Computed values

rutile vanadium dioxide (space group P42/mnm, tetragonal) by PET-OMat-S (machine-learned potential) (remark: doubtful: it relaxed to a cell whose proportions differ from the given one's by over 8%; without LO-TO splitting) => highest zone-center phonon frequency 765 cm⁻¹ [lab value: VO2 (low-temperature phase, P21/c): highest zone-centre phonon = 710 cm⁻¹ (infrared-active, E perpendicular to a_m, infrared spectroscopy)]
AlIn3P2Sb2 (space group Cm, monoclinic) by HSE06 => density 4.948 g/cm³, mean distance to the nearest neighbour 2.553 Å, lattice constant a 14.26 Å, lattice constant b 4.306 Å, lattice constant c 7.521 Å, β of the conventional cell 100.3 °
LaRh2Zn2B (space group P4/mmm, tetragonal) by HSE12s => volume 16.4 Å³ per atom
Y3Co2Ga (space group P4/mmm, tetragonal), biaxially strained by -2.25% in the (001) plane by PBEsol => volume 19.0 Å³ per atom
BeCdSi2P4 (space group I-4) by PBEsol (remark: doubtful: two programs disagree under PBEsol) => calculated band gap 1.22 eV
LuTeCl (space group P4/nmm, tetragonal) by SevenNet-l3i5 (machine-learned potential) => elastic constant C44 21.62 GPa, Poisson's ratio (Hill average) 0.359, longitudinal speed of sound in a polycrystal 3.606 km/s, transverse speed of sound in a polycrystal 1.692 km/s, elastic Debye temperature 194.9 K
Lu2Sc4Bi3Te3 (space group C2/m, monoclinic) by PET-OMAD-S (machine-learned potential) => elastic Debye temperature 184.7 K
AgIn2Sn (space group Cm, monoclinic) by r²SCAN => mean Fermi velocity 9.822 10⁵ m/s, Drude plasma energy (mean over directions) 8.696 eV, resistivity times mean free path, ρλ (mean over directions) 8.499 10⁻¹⁶ Ω m²
Mg2ZnCd3Se2Te4 (space group C2, monoclinic) by PBEsol => hole mass (harmonic mean over directions) 0.247 m_e, shear modulus (Hill average) 15.20 GPa, Young's modulus (Hill average) 40.88 GPa, highest zone-centre vibration of the computed cell 269.3 cm⁻¹, energy of mixing from MgZn2SeTe2 and MgCd2SeTe2 in the Imm2 structure 1.245 meV/atom, Poisson's ratio (Hill average) 0.345
CrB-type vanadium monoboride (space group Cmcm, orthorhombic), -1.6% uniaxial deformation along [010] by r²SCAN => volume 8.9 Å³ per atom [lab value: unstrained VB (Cmcm): volume = 9.43 Å³/atom (diffraction)]
Sc4LaBi3O12 (space group P1, triclinic) by r²SCAN => calculated band gap 3.56 eV
HfGeS (space group P4/nmm, tetragonal) by LAK => density of states within about 0.2 eV of the Fermi level 0.107 states/eV per atom
CdSnTeO6 (space group P312, trigonal) by HSE06+BSE => refractive index at 589 nm with excitons 2.010
NaTe (space group P63/mmc) by r²SCAN => volume 32.0 Å³ per atom
ordered SnSe0.75Te0.25 (space group R-3m, rhombohedral), biaxially strained by -0.75% in the (0001) plane by PBEsol => strain normal to the (0001) plane 0.842 %
monoclinic zirconia (space group P21/c, monoclinic) by PET-OMAD-S (machine-learned potential) => elastic Debye temperature 561.5 K